Calculated properties

With rev-vdW-DF2, we obtain for BePb$_{4}$SSe$_{4}$ (I4mm) a cell parameter a of 4.268 angstrom, a c-axis lattice parameter of 29.40 angstrom, a mass density of 7.352 g/cm3 and a mean nearest-neighbour (NN) spacing of 2.633 angstrom.
Calculations on ordered Mg$_{0.2}$Zn$_{0.8}$O (R$\bar{3}$m) with rigid-ion Morse (force field) yield a bulk modulus K of 186 GPa.
Calculations on RbCdF$_{3}$ (Pm$\bar{3}$m) with DFT-PBE yield an electron effective mass m* of 0.43 mₑ.
Calculations on rutile GeO$_{2}$ (-1.6% axial strain in the [100] direction) with WC yield a volume per atom of 10 Å^3/atom. In experiments on unstrained GeO2 (P42/mnm), the volume is 9.26 Å³/atom (diffraction).
Calculations on half-Heusler LiInSn with DFT (r2SCAN) (remark: doubtful) yield a mean density of states in a window of roughly ±0.2 eV centred on E$_{F}$ of 0.028 states/eV per atom.
With DFT-PBEsol, we obtain for calcite-type CdCO$_{3}$ (biaxially strained by +4.5% in the (0001) plane, cell otherwise fixed) (remark: without LO-TO splitting) a highest-frequency Γ mode without LO–TO splitting of 1330 cm-1. Experiment gives unstrained CdCO3 (R-3c) a highest zone-centre phonon of 1393 cm⁻¹ (powder, Raman at ambient conditions).
Calculations on CdHgSTe (Pmm2) (under biaxial strain of -1% in the (001) plane) with PBE+D4 yield a volume per atom of 30 Å^3/atom.
With rev-vdW-DF2, we obtain for GeF$_{2}$ (Pnma) a theoretical band gap E$_{g}$ of 4.1 eV.
Calculations on AsTaO$_{4}$ (Cmmm) with RPBE yield an electron effective mass m* of 0.35 mₑ.
With DFT-PBEsol, we obtain for zinc-blende HfC (+2.4% axial strain in the [111] direction) an elastic strain energy of 4.383 meV per atom and a longitudinal stress in uniaxial tension (+) or compression (−) of 3.993 GPa.
With revPBE, we obtain for wurtzite CdTe (biaxially strained by +3% in the (0001) plane, cell otherwise fixed) a theoretical band gap E$_{g}$ of 0.5 eV. In the lab, CdTe (P63mc) shows a band gap of 1.47 eV (film, UV-Vis absorption).
With DFT-PBEsol, we obtain for MnMo3P4 (P-6m2) a cell parameter a of 3.191 angstrom, a c-axis lattice parameter of 12.22 angstrom, a mass density of 7.188 g/cm3, a mean nearest-neighbour (NN) spacing of 2.371 angstrom, a d$_{min}$(Mn–first shell) of 2.266 angstrom and a distance from Mn to its farthest first-shell neighbor of 2.266 angstrom.
Calculations on Be3Cu (C2/m) with DFT-PBE yield a mean density of states in a window of roughly ±0.2 eV centred on E$_{F}$ of 0.156 states/eV per atom.
With DFT (LDA), we obtain for a 2D slab of WReTe$_{4}$ an E$_{vac}$ − E$_{F}$ of 4.6 eV.
Calculations on PbAl$_{2}$HfO$_{6}$ (R32) with HSE06@PBE yield a theoretical band gap E$_{g}$ of 3.7 eV.
With PBE+U, we obtain for Co$_{4}$MnSbO$_{8}$ (C2/m) a cell parameter a of 10.44 angstrom, a lattice constant b of 6.028 angstrom, a c-axis lattice parameter of 6.230 angstrom and a lattice parameter β (conventional cell) of 125.0 deg.